DFT (PBEsol) gives TiNb2Mo6 in No. 162 an average volume per atom of 15.7 Å^3/atom. DFT (r2SCAN) predicts that BaNi3 in No. 166 has an average volume per atom of 19.2 Å^3/atom. As measured, Bi2Se3 (R-3m) has a volume of 28.38 Å³/atom (diffraction). r²SCAN+D3(BJ) predicts that dibismuth triselenide in No. 12 has an average volume per atom of 29.0 Å^3/atom. r²SCAN+D3(BJ) gives Pd3V2S8 in No. 164 an average volume per atom of 22.1 Å^3/atom. DFT (r2SCAN) predicts that Rb2K2Ag2AsP in No. 6 has an average volume per atom of 30.5 Å^3/atom. LAK predicts that InGaAl8As8Sb2 in No. 6 has an average volume per atom of 25.6 Å^3/atom. r²SCAN+rVV10 predicts that HfIrNi in No. 11 has an average volume per atom of 15.4 Å^3/atom. HSE03 gives Ba2LiAgCu2As4 in No. 115 an average volume per atom of 21.3 Å^3/atom. DFT (r2SCAN) gives Sr2NiF6 in P-3m1 an average volume per atom of 12.6 Å^3/atom. r²SCAN+D3(BJ) gives SnTeS in P42mc an average volume per atom of 31.0 Å^3/atom. In the lab, UTi2O6 (C2/m) shows a volume of 12.45 Å³/atom (diffraction). SevenNet-l3i5 (machine-learned potential) predicts that brannerite-type UTi2O6 has an average volume per atom of 12.6 Å^3/atom. DFT (PBEsol) gives MnW3B8 in Pm an average volume per atom of 8.7 Å^3/atom. r²SCAN+D3(BJ)-ATM predicts that RhSn4 in No. 142 has an average volume per atom of 23.0 Å^3/atom. r²SCAN+D3(BJ) predicts that GaSeF in No. 58 has an average volume per atom of 19.1 Å^3/atom. PET-OMat-S (machine-learned potential) gives cubic BaMoO3 an average volume per atom of 14.2 Å^3/atom. DFT (r2SCAN) predicts that Au5Cu6Zn in Immm has an average volume per atom of 14.3 Å^3/atom. DFT (r2SCAN) predicts that Ag2CdSnS2Se2 in No. 1 has an average volume per atom of 26.2 Å^3/atom. DFT (PBEsol) gives Na2HgSe2 in No. 139 an average volume per atom of 29.1 Å^3/atom. DFT (PBEsol) gives Li4Cd2Si2SeS5Te2 in P1 an average volume per atom of 22.6 Å^3/atom. r²SCAN+D3(BJ)-ATM predicts that InSe3 in No. 1 has an average volume per atom of 29.3 Å^3/atom. DFT (r2SCAN) predicts that Bi3SbSi6S18 in P3 has an average volume per atom of 26.7 Å^3/atom. DFT (PBEsol) gives Pt2Ag3 in No. 166 an average volume per atom of 15.8 Å^3/atom. DFT (PBEsol) gives Ti2TaIr in No. 123 an average volume per atom of 15.6 Å^3/atom. hybrid DFT (HSE06) predicts that Ba2AuAs in No. 225 has an average volume per atom of 31.9 Å^3/atom.